Ge3Se4Sn [R3m, no. 160] (temperature: 900, bands: hse06, carriers: electrons, doping: 19) was studied in r²SCAN's bands fitted to HSE06's (with spin-orbit coupling), where its band-gap energy of the bands employed, from HSE06 with spin-orbit coupling (SOC) equals 0.38 eV.

BF7OS [R3, no. 146] was studied in HSE06+D3, where its computed electronic band gap equals 7.55 eV.

Cu2LiSe4V [P-42m, no. 111] was studied in r2SCAN, where its net magnetization equals 0.00 μB per atom.

Within HSE06, CuGdO2 [R-3m, no. 166] is found to have a site magnetic moment (max.) of 6.88 μ_B, a saturation magnetization of 0.00 T and an energy of the lowest non-ferromagnetic order relative to the ferromagnetic state of -3 meV per magnetic atom.

Within r²SCAN+rVV10, K3O14V5 [P-1, no. 2] is found to have a density of 3.05 g/cm³, an energy above the convex hull of competing phases of 37 meV/atom and a cohesion energy of 5.59 eV atom⁻¹.

La5O12W2 [C2/m, no. 12] was studied in r²SCAN+U, where its shear modulus equals 60 GPa and its Young modulus equals 159 GPa.

B2Ga2Mg4Si [P-6m2, no. 187] was studied in r2SCAN, where its V/N equals 15.6 A^3/atom.

brownmillerite-type Fe2O5Sr2 [Ima2, no. 46] was studied in r2SCAN, where its V/N equals 13.5 A^3/atom. Experiment gives Fe2O5Sr2 (Ima2) a volume of 13.57 Å³/atom (diffraction).

galenobismutite (Bi2PbS4) (wavelength: 193) was studied in HSE06 with independent particles, at long wavelengths, where its static refractive index (HSE06, independent-particle approximation) equals 3.45 and its static-limit birefringence Δn(0) at the HSE06 independent-particle level equals 0.145.

Ag(C3H4N2)2(BF4) [P-1, no. 2] was studied in r²SCAN+D4, where its density equals 2.21 g/cm³ and its energy above the convex hull of competing phases equals 227 meV/atom.

Within perturbation theory (r²SCAN), BrClNa2Rb2Sb2Sn2 [R3m, no. 160] (temperature: 600, bands: hse06, carriers: electrons, doping: 19) is found to have an optical dielectric constant (AMSET input) of 7.1.

Within r²SCAN+rVV10, Be3Pd2Zr [P6/mmm, no. 191] is found to have a B0 of 161 GPa.

BO8SiTaZr [I-4m2, no. 119] was studied in r2SCAN, where its fraction of the positive contribution to thermal expansion canceled by modes with negative Grüneisen parameters at room temperature (r2SCAN) equals 11 % and its r2SCAN full-QHA average linear CTE at room temperature equals 3.4 ppm/K.

Within r2SCAN, YAsO4 [P21/c] is found to have a phononic thermal conductivity κph parallel to the crystallographic a axis at room temperature from the BTE at the r2SCAN level of 3.10 W/mK, a lattice thermal cond. κ_latt ∥ b (T = 300 K, r2SCAN, Boltzmann eq.) of 3.01 W/mK, a c-axis lattice thermal conductivity at room temperature from the Boltzmann transport equation with r2SCAN of 3.33 W/mK, a Λ at κ_cum/κL = 0.5 (r2SCAN phonon BTE, 300 K) of 11.9 nm, an average LTC at room temperature excluding isotope scattering, from r2SCAN Boltzmann transport calculations of 3.14 W/mK and a r2SCAN BTE 4ph share of heat-carrying phonon scattering at room temperature of 7.3 %.

Within r2SCAN, AlBr3Cl2SeTeY2 [C2, no. 5] is found to have a formation energy per atom of -1.90 eV atom⁻¹.

P3SiW [P-3m1, no. 164] was studied in rev-vdW-DF2, where its formation energy per atom equals -0.29 eV atom⁻¹.

Ag8Ba(151) [Cmmm, no. 65] was studied in r2SCAN, where its vacuum work function equals 3.41 eV.

SrMgI4 [Pnma] (temperature: 300) was studied in Boltzmann equation in PET-MAD, on a structure that the potential relaxed and DFT didn't, where its wave-like tunneling fraction of κL at room temperature from the Boltzmann transport equation with a machine learning potential equals 40.39 %, its MLIP-BTE ratio of four-phonon to total scattering for heat-conducting modes at room temperature equals 23.8 %, its phonon mean free path at which the normalized cumulative κL reaches 0.5 (BTE with an MLFF, T = 300 K) equals 1.6 nm, its phonon thermal conductivity along a at room temperature from the BTE with MLIP force constants equals 0.22 W/mK, its lattice thermal conductivity κb at room temperature from BTE calculations with an ML potential equals 0.29 W/mK and its κph ∥ c (300 K, BTE, ML potential) equals 0.22 W/mK.

Within r2SCAN, SrOs3RhB4 [P2] is found to have a V/N of 12.9 A^3/atom.

BiInS2 [R-3m, no. 166] was studied in optB86b-vdW, where its net magnetization equals 0.00 μB per atom.

Within r²SCAN+rVV10, Bi8Se [P-3m1, no. 164] is found to have a net magnetization of 0.00 μB per atom.

Within r²SCAN+rVV10, NiSbTi [P6_3mc, no. 186] is found to have a B0 of 135 GPa.

Cs3Pt3In5 [P-6m2] was studied in a learned potential, on a structure that the potential relaxed and DFT didn't, where its volume after relaxation with a machine-learning interatomic potential instead of DFT equals 41.58 A^3/atom, its MLIP formation energy (MLIP-relaxed structure, no DFT relaxation) equals -0.307 eV atom⁻¹ and its MLP-predicted formation energy with respect to competing phases for a structure relaxed by the MLP only, without DFT equals 83 meV/atom.

Sr11O8 [R-3m] was studied in r²SCAN+rVV10, where its density equals 4.45 g/cm³, its energy above the convex hull of competing phases equals 68 meV/atom, its cohesion energy equals 4.82 eV atom⁻¹ and its density of states at the Fermi energy equals 0.20 per eV per atom.

Within perturbation theory (r²SCAN), Hg3Se7Zn4 [P6_3, no. 173] (temperature: 900, bands: hse06, carriers: electrons, doping: 19) is found to have an optical dielectric constant (AMSET input) of 8.2.

Within r2SCAN, InGaN2 [I-42d] is found to have a V/N of 13.3 A^3/atom.

BeIr(10-11) [P-6m2, no. 187] was studied in r2SCAN, where its surface formation energy equals 2.80 J m⁻².

Ge2Te3 [R-3] was studied in r²SCAN+D4, where its B0 equals 15 GPa.

Within r²SCAN+rVV10, Ba3La2Ge2Se4 [P63/mmc] is found to have a bandwidth of hyperbolic dispersion of 0.25 eV, a CIELAB chroma C*ab of 9, a CIELAB lightness of 58, an a* value of 8, a CIE 1976 colour parameter b* of 5 and a plasma energy (minimum over polarisation directions) of 0.17 eV.

AlAs2KMg [P2_1/c, no. 14] was studied in HSE06, where its V/N equals 25.5 A^3/atom.

TaO2 [I41/amd] was studied in r²SCAN, from the Fermi surface, where its ⟨ωp⟩ equals 5.32 eV.

RhPdAl2 [Fm-3m] (wavelength: 633, thickness: 10) was studied in PBEsol, from the optical spectrum, where its Drude plasma frequency equals 6.71 eV.